1. KScHf₂O₆ (potassium scandium hafnium oxide) in No. 38: SevenNet-0 (machine-learned potential) average volume per atom 14.0 Å3/atom
2. Y₂Pd₂Pb intermetallic in No. 127, -0.5% uniaxial strain along [001]: PET-OMat-S (machine-learned potential) average volume per atom 22.8 Å3/atom [lab value: unstrained Y2Pd2Pb (P4/mbm): volume = 21.95 Å³/atom (diffraction)]